Calculated properties

Co1 Fe5 Ni1 [Cm], ε_biax = -4.5% in the (100) plane | PET-OMat-S (machine-learned potential) | cell volume per atom: 11 Å^3/atom
Co1 Ni1 Sb2 Zr2 [P-4m2] | DFT-HSE06 | density of states within about 0.2 eV of the Fermi energy: 0.302 states/eV per atom
tungsten diboride [R-3m] | DFT-r2SCAN | cell volume per atom: 9 Å^3/atom [experimental value: WB2 (P6/mmm): volume = 8.03 Å³/atom (diffraction)]
Ti3ZrBi2P2 [P-6m2], at 5 GPa | DFT-r2SCAN | density of states within about 0.4 eV of the Fermi energy: 0.455 states/eV per atom
Cd2 Mg1 Te4 Zn1 [R3m] | OFR2 (remark: doubtful: it includes the strain energy of another functional's geometry) | formation energy per atom: -0.6 eV per atom
YZnSn [P63/mmc], -0.5% biaxial strain in the (0001) plane | vdW-DF3-opt2 | density of states within about 0.2 eV of the Fermi energy: 0.506 states/eV per atom
In3Al2P3As2 [R3m] | DFT-r2SCAN | m_e*: 0.10 mₑ
Co3 Fe2 Ga1 [P-3m1] | DFT (LDA) | density of states within about 0.4 eV of the Fermi energy: 0.849 states/eV per atom | spin polarization around the Fermi energy: -51.34 % | largest atomic spin magnetic moment: 2.600 μB
C2H7N3S2 [P-1], external pressure of 2 GPa | HSE06+D3(BJ) | cell volume per atom: 9 Å^3/atom
Ca2MgS3 [P-3m1] | DFT-PBEsol | theoretical E_gap: 2.3 eV
Cl5 K3 Mn1 [I4/mcm], treated as non-magnetic | DFT-PBEsol | theoretical E_gap: 0.0 eV
xenon [P63/mmc], external pressure of 2 GPa | HSE06+D3 | cell volume per atom: 49 Å^3/atom